DFT results

## HfAuAgZn [F-43m]
WC results
bulk modulus: 155 GPa

## germanium dichloride [No. 62]
DFT (LDA) results
average volume per atom: 26.4 A^3/atom

## InSbGeTe4 [R3m], +2% biaxial strain in the (0001) plane
r²SCAN+rVV10 results
lowest optical-branch frequency at the BZ center (negative for an imaginary mode): -31.64 cm⁻¹

## CsK3Cl4 [No. 65], +3% equibiaxial strain in (010)
M11 results
theoretical E_g (direct): 10.41 eV

## PbCd5S6 [No. 146]
DFT-HSE06 results
theoretical E_g (direct): 2.439 eV

## Zr2N2S [No. 139]
HSE12 results
theoretical E_gap: 2.46 eV
experimental value: Zr2N2S (P63/mmc): optical gap = 2.9 eV (film, nanostructure, 99 nm, ellipsometry)

## Ag2ZnPbSe4 [No. 121], under 3 GPa
DFT-r2SCAN results
electronic DOS in a window of about ±0.2 eV centered on the Fermi energy: 0.195 states/eV per atom

## Ba5Se4Te [No. 87], keeping the Sr5Se4Te lattice
PET-OMat-S+D3(BJ) (machine-learned potential) results
lowest optical-branch frequency at the BZ center (negative for an imaginary mode): 43.99 cm⁻¹